{"compound": "InVO4", "space_group": "Cmcm, orthorhombic", "system": "(010) surface, top layer a half-occupied layer of In, then 2 O, from the bulk band edges", "method": "HSE", "electron affinity [eV]": 5.26}
{"compound": "BiSnSbO6", "space_group": "P312, trigonal", "system": "nickel substitutional on tin, at the defect's most favorable μ limit", "method": "r2SCAN with HSE06 band edges", "remark": "further charges may be stable", "formation energy with Fermi level in mid gap [eV]": 0.18}
{"compound": "Si2N2O", "space_group": "Cmc21, orthorhombic", "system": "defect pair of interstitial hydrogen and a vacant silicon site", "method": "r²SCAN", "remark": "the host may rearrange around v_Si–H_i(-1); the host may rearrange around v_Si(-2); v_Si can rearrange into a lower defect", "binding energy (positive if they attract) (v_Si(-2) + H_i(+1) → v_Si–H_i(-1)) [eV]": 3.45}
{"compound": "MnTe2", "space_group": "P-3m1, trigonal", "method": "r2SCAN+rVV10", "volume [Å³ per atom]": 26.3, "observed": "MnTe2 (Pa-3): volume = 27.89 Å³/atom (diffraction)"}